DFT results

| crystal | space group | system | method | remark | result | experimental value |
|---|---|---|---|---|---|---|
| ZrTiPt2Si2 | P-4m2 | -4.5% biaxial strain in the (001) plane, other dimensions held | r2SCAN | - | avg. NN distance r_NN 2.503 Å; shortest Pt nearest-neighbour distance 2.472 Å; d_max from Pt to its first coordination shell 2.564 Å | - |
| Ba2Rh | P6_3mc | - | BEEF-vdW | - | volume per atom 45 Å^3/atom | - |
| zinc metagermanate | Amm2 | +3% uniaxial strain along [010], other dimensions held | HSE06 | - | computed electronic band gap 3.2 eV | - |
| Si7C | Pmm2 | -1.2% uniaxial strain along [010] | HSE06 | - | volume per atom 17 Å^3/atom | - |
| RbRaF6 | Pm-3 | -1% uniaxial strain along [001] | PBEsol | - | volume per atom 17 Å^3/atom | - |
| La3AlC | Pm-3m | - | HSE06 | - | volume per atom 28 Å^3/atom | - |
| ordered CaMgSe1.5S0.5 | Amm2 | - | PBEsol | - | ΔE_f -1.6 eV per atom | - |
| ordered Mg0.4Cd0.6S0.6Se0.4 | R3m | - | PBEsol | doubtful | static k value 9 | - |
| ZrAg2 | I4/mmm | - | MS2 | doubtful: it includes the strain energy of another functional's geometry | ΔE_f -0.1 eV per atom | - |
| Ti4NiCu | P4/mmm | - | HSE06 | doubtful: it includes the strain energy of another functional's geometry | ΔE_f -0.2 eV per atom | - |
| Tl4H4TeSe3 | P1 | - | r²SCAN+D3(BJ) | - | conduction-band effective mass 0.24 m0 | - |
| aluminum monoxycarbide | R-3m | at 6 GPa | LDA (VWN) | - | computed lowest direct band-gap energy E_dir 0.819 eV | - |
| ScZnPO | P4/nmm | - | LAK | - | computed lowest direct band-gap energy E_dir 1.850 eV | - |
| LiYSe2 | I4_1/amd | on the lattice of LiYS2 | HSEsol+SOC | - | computed electronic band gap 1.7 eV | - |
| pyrite-type SnO2 | Pa-3 | -0.5% uniaxial strain along [111] | PET-MAD-S 1.6 (machine-learned potential) | - | lowest optical phonon frequency at Γ (imaginary shown as negative) 108.1 cm^-1 | - |
| TiSi2C3 | I-4m2 | -0.75% uniaxial strain along [001] | HSE06 | - | computed electronic band gap 1.7 eV | - |
| CsHgInBr6 | P312 | - | r2SCAN | - | lowest optical phonon frequency at Γ (imaginary shown as negative) 29.00 cm^-1; mean electronic dielectric constant ε_∞ 3.135; long-wavelength index of refraction (isotropic average) 1.770 | - |
| SrAl2Te4 | I422 | - | rVV10 | - | volume per atom 34 Å^3/atom | - |
| NaAuF6 | R-3m | at 1.5 GPa | PBEsol | doubtful: two programs disagree under PBEsol; without LO-TO splitting | highest Γ-point phonon frequency 628 cm^-1 | - |
| ordered Ga0.25Al0.75As0.25Sb0.75 | R3m | +3% uniaxial strain along [1-100], other dimensions held | HSE06 | - | computed electronic band gap 0.6 eV | - |
| CaSr2Sb2 | P-3m1 | - | LDA | - | G_H 15.50 GPa; VRH Young's modulus 40.77 GPa; c11 58.76 GPa; c12 33.93 GPa; c13 23.00 GPa | - |
| L12 TiCo3 | Pm-3m | -2.4% biaxial strain in the (111) plane | MN15-L | doubtful | average DOS within approximately ±0.2 eV of the Fermi level 0.805 states/eV per atom; average Fermi velocity 2.974 10⁵ m/s; spin polarisation in the vicinity of the Fermi level -87.97 %; maximum site-projected spin moment 1.436 μ_B | - |
| SrGaAlS4 | P4/nbm | - | r2SCAN | - | lowest optical phonon frequency at Γ (imaginary shown as negative) 58.72 cm^-1; average κ_L at room temperature 3.976 W/(m·K); phonon thermal conductivity κ_ph in the plane normal to c at room temperature 2.212 W/(m·K); c-axis κ_lat at room temperature 7.505 W/(m·K); average lattice thermal conductivity of the isotopically pure crystal at room temperature 4.008 W/(m·K) | - |
| Mo2GaC MAX phase | P6_3/mmc | - | TASK | - | average DOS within approximately ±0.2 eV of the Fermi level 0.506 states/eV per atom | - |
| CoNi2Ga3 | P4/mmm | at 8 GPa | r2SCAN | - | average DOS within approximately ±0.2 eV of the Fermi level 0.459 states/eV per atom | - |
| lanthanum tantalate | Cmc2_1 | - | r2SCAN | - | lowest optical phonon frequency at Γ (imaginary shown as negative) 54.44 cm^-1; mean electronic dielectric constant ε_∞ 4.692; long-wavelength index of refraction (isotropic average) 2.166 | LaTaO4 (monoclinic P21/c): electronic permittivity = 4.63 (ceramic, 300 K, infrared reflectivity fit) |
| NiAuAgIn2 | P3m1 | - | PBEsol | - | c33 173.6 GPa; c44 33.95 GPa; VRH Poisson's ratio 0.389; polycrystalline longitudinal sound velocity 3.618 km s⁻¹; transverse sound velocity v_t of the polycrystalline aggregate 1.544 km s⁻¹; elastic Debye temperature θ_D 196.1 K | - |
| ordered Sc0.25In0.5Al0.25N | R-3m | at 8 GPa | PBEsol | without LO-TO splitting | highest Γ-point phonon frequency 664 cm^-1 | - |
| ordered KIBr0.5Cl0.5 | P1 | - | HSE06 | - | volume per atom 41 Å^3/atom | - |
| La4Cu3Ge | Pmm2 | +2.4% biaxial strain in the (001) plane | PBEsol | - | average DOS within approximately ±0.2 eV of the Fermi level 1.108 states/eV per atom; strain energy 2.463 meV atom⁻¹; mean in-plane stress (negative in compression) 0.631 GPa | - |
| TiPt2S2Se4 | P3m1 | - | r²SCAN+rVV10 | - | length of lattice vector a 3.621 Å; lattice parameter c 16.54 Å; theoretical density 7.233 g/cm³; avg. NN distance r_NN 2.475 Å | - |
| CsZnAs | P-6m2 | - | vdW-DF3-opt2 | - | ΔE_f -0.5 eV per atom | - |